TaRu [R-3m] was studied in DFT-r2SCAN, where its cell volume per atom equals 16.2 Å3/atom. As measured, TaRu (P4/mmm) has a volume of 15.79 Å³/atom (diffraction). La2VAlO6 [P4/mmm] was studied in DFT-PBEsol, where its cell volume per atom equals 11.1 Å3/atom. Within r2SCAN+rVV10, Pb$_{2}$ZrTiO$_{6}$ [I4mm, tetragonal] is found to have a cell volume per atom of 13.4 Å3/atom. Within MACE-MPA-0 (machine-learned potential), MoWO$_{5}$ [I4mm, tetragonal] (at 9 GPa) (remark: doubtful: it relaxed to a cell whose proportions differ from the given one's by over 8%) is found to have a cell volume per atom of 16.3 Å3/atom. Li$_{5}$SbO [F$\bar{4}$3m, cubic] was studied in DFT-PBEsol, where its cell volume per atom equals 16.3 Å3/atom. Within MACE-MPA-0 (machine-learned potential), Mg$_{3}$SeTe$_{2}$ [P3m1, trigonal] is found to have a cell volume per atom of 31.8 Å3/atom. Within DFT-r2SCAN, TlAuNAs [R3m, rhombohedral] (at 3 GPa) is found to have a cell volume per atom of 20.0 Å3/atom. Within PBE+D3(BJ), zinc-blende InAs [F$\bar{4}$3m, cubic] is found to have a cell volume per atom of 28.6 Å3/atom. In experiments on it, the volume is 27.79 Å³/atom (diffraction). Within GFN1-xTB (tight binding), SiGe [Cm, monoclinic] (-2% biaxial strain in the (010) plane) is found to have a cell volume per atom of 22.5 Å3/atom. Within DFT-PBEsol, Sr2HfNbO6 (strontium hafnium niobium oxide) [I4/m, no. 87] is found to have a cell volume per atom of 13.2 Å3/atom. Ag$_{4}$V$_{2}$O$_{7}$ [P$\bar{3}$m1, trigonal] was studied in PBE+U, where its cell volume per atom equals 17.5 Å3/atom. Within PET-OMAD-S (machine-learned potential), ilmenite-type LiNbO$_{3}$ (at 8 GPa) is found to have a cell volume per atom of 10.2 Å3/atom. In experiments on LiNbO3 (R-3) at ambient pressure, the volume is 11.26 Å³/atom (diffraction). Within PET-OMAD-S (machine-learned potential), Cu$_{6}$Ir$_{3}$Pt [P$\bar{6}$m2, hexagonal] (-1.2% biaxial strain in the (0001) plane) is found to have a cell volume per atom of 12.7 Å3/atom. Ti [Fm$\bar{3}$m, cubic] (+1.6% uniaxial strain along [110]) was studied in DFT-PBE, where its cell volume per atom equals 17.4 Å3/atom. Measurements on unstrained Ti (P63/mmc) find a volume of 17.66 Å³/atom (diffraction). Within PET-OMat-S (machine-learned potential), ZrPdNi$_{2}$Si$_{4}$ [Pm, monoclinic] (+3% biaxial strain in the (001) plane) is found to have a cell volume per atom of 14.6 Å3/atom. TiSn$_{2}$SiO$_{8}$ [P3m1, trigonal] (at 1 GPa) was studied in rigid-ion Morse (force field), where its cell volume per atom equals 24.0 Å3/atom. Within PET-OMat-S (machine-learned potential), Zn$_{4}$S$_{3}$Se [P3m1, trigonal] (+2% biaxial strain in the (0001) plane) is found to have a cell volume per atom of 21.6 Å3/atom. Ge3SiO8 [R-3] was studied in PET-OMat-S+D3(BJ) (machine-learned potential), where its cell volume per atom equals 8.5 Å3/atom. Cr3Ge2 [P-6m2] was studied in DFT (LDA), where its cell volume per atom equals 13.2 Å3/atom. CuGaS$_{2}$ [P3m1, trigonal] (-2% biaxial strain in the (10-10) plane) was studied in PET-OMAD-S (machine-learned potential), where its cell volume per atom equals 18.1 Å3/atom. In the lab, unstrained CuGaS2 (I-42d) shows a volume of 18.75 Å³/atom (diffraction). SnGe$_{2}$Te$_{3}$ [P4/mmm, tetragonal] was studied in DFT-r2SCAN, where its cell volume per atom equals 28.7 Å3/atom. Within TPSS, zinc-blende AlP [F$\bar{4}$3m, cubic] (-2.4% biaxial strain in the (110) plane) is found to have a cell volume per atom of 20.0 Å3/atom. CoAu$_{2}$Ag [C2/m, monoclinic] (-0.8% uniaxial strain along [100]) was studied in DFT-PBEsol, where its cell volume per atom equals 15.5 Å3/atom. Within DFT-PBEsol, Mn$_{5}$O$_{8}$ [C2/m, monoclinic] (-2.4% uniaxial strain along [010]) (remark: doubtful: this method may have relaxed the cell to another structure than the given one) is found to have a cell volume per atom of 9.9 Å3/atom. Experiment gives unstrained Mn5O8 (C2/m) a volume of 10.42 Å³/atom (diffraction). Within DFT-PBE, HoY$_{2}$Co$_{9}$Al$_{6}$ [P6/mmm, hexagonal] is found to have a cell volume per atom of 14.8 Å3/atom. Within MACE-MPA-0+D3(BJ) (machine-learned potential), Li2GaAlO4 [Pc] (+2% biaxial strain in the (001) plane) is found to have a cell volume per atom of 10.9 Å3/atom. TiTaW$_{2}$Mo$_{4}$ [P4/mmm, tetragonal] (+2.25% biaxial strain in the (001) plane) was studied in DFT (LDA), where its cell volume per atom equals 15.8 Å3/atom. Ni$_{6}$AuCu$_{2}$Sn$_{3}$ [P$\bar{3}$m1, trigonal] was studied in LAK, where its cell volume per atom equals 14.2 Å3/atom. Nb$_{3}$CO$_{2}$ [P$\bar{3}$m1, trigonal] was studied in DFT-PBEsol, where its cell volume per atom equals 10.9 Å3/atom. Within MACE-MPA-0 (machine-learned potential), Ta$_{2}$V$_{2}$CN$_{3}$ [P3m1, trigonal] is found to have a cell volume per atom of 9.7 Å3/atom. CsLiO [Cmcm, orthorhombic] was studied in DFT-PBEsol (remark: doubtful), where its cell volume per atom equals 25.3 Å3/atom. Within PET-OMAD-S+D3(BJ) (machine-learned potential), CLYC (Cs$_{2}$LiYCl$_{6}$) is found to have a cell volume per atom of 26.3 Å3/atom. Measurements on it find a volume of 28.82 Å³/atom (diffraction).